DFT results

## Lu$_{2}$MnS$_{4}$ (space group No. 227)
DFT (PBEsol) results
maximum site-projected spin moment: 4.218 Bohr magnetons

## BaEu3O4 (space group Pm-3m)
HSE06 hybrid DFT results
maximum site-projected spin moment: 6.799 Bohr magnetons

## Ba2TiRuO6 (space group Amm2)
HSE06 hybrid DFT results
remark: doubtful
maximum site-projected spin moment: 1.421 Bohr magnetons

## NaFeO$_{2}$ (space group No. 12), +1.6% biaxial strain in the (100) plane
DFT (PBE) results
maximum site-projected spin moment: 3.832 Bohr magnetons
strain energy per atom: 2.909 meV atom⁻¹
mean biaxial stress (tension positive): 3.081 GPa
observed: unstrained NaFeO2 (β, Pna21): ordered moment = 4.2 μB (for Fe, 290 K)

## TiVO$_{4}$ (space group No. 31)
HSE06 hybrid DFT results
maximum site-projected spin moment: 0.807 Bohr magnetons

## Mg$_{2}$MnVF$_{10}$ (space group No. 14)
PBE+U results
maximum site-projected spin moment: 3.820 Bohr magnetons

## KCo$_{4}$In$_{2}$ (space group No. 140)
DFT (PBE) results
maximum site-projected spin moment: 1.400 Bohr magnetons

## EuB6 (space group Pm-3m)
r2SCAN meta-GGA results
maximum site-projected spin moment: 6.734 Bohr magnetons

## K$_{2}$MnS$_{2}$ (space group No. 72), on the lattice of Rb2MnS2
r2SCAN meta-GGA results
maximum site-projected spin moment: 4.246 Bohr magnetons
observed: unstrained K2MnS2 (orthorhombic K2MnS2 type, Ibam): ordered moment = 2.279 μB (single crystal, for Mn, 4 K, single-crystal neutron diffraction)

## VAsCl, nanosheet
DFT (PBEsol) results
maximum site-projected spin moment: 0.711 Bohr magnetons

## Hf$_{3}$Co$_{3}$Ge$_{2}$Si (space group No. 189)
DFT-LDA results
remark: doubtful
maximum site-projected spin moment: 0.000 Bohr magnetons

## BiVS$_{4}$ (space group No. 10), +2% biaxial strain in the (100) plane
DFT-LDA results
remark: doubtful
maximum site-projected spin moment: 0.003 Bohr magnetons

## Na$_{4}$MnSiF$_{12}$ (space group No. 166)
DFT-LDA results
maximum site-projected spin moment: 2.845 Bohr magnetons

## CeLaSb$_{2}$Te$_{2}$ (space group No. 99), -1.5% uniaxial strain along [100]
PBE+D3 results
maximum site-projected spin moment: 0.572 Bohr magnetons

## LiCrTiO4 (space group Imma), +2.4% biaxial strain in the (010) plane, other dimensions held
DFT-LDA results
maximum site-projected spin moment: 2.491 Bohr magnetons

## Eu$_{3}$Zn$_{4}$Si$_{4}$ (space group No. 71)
PBE+U results
maximum site-projected spin moment: 6.730 Bohr magnetons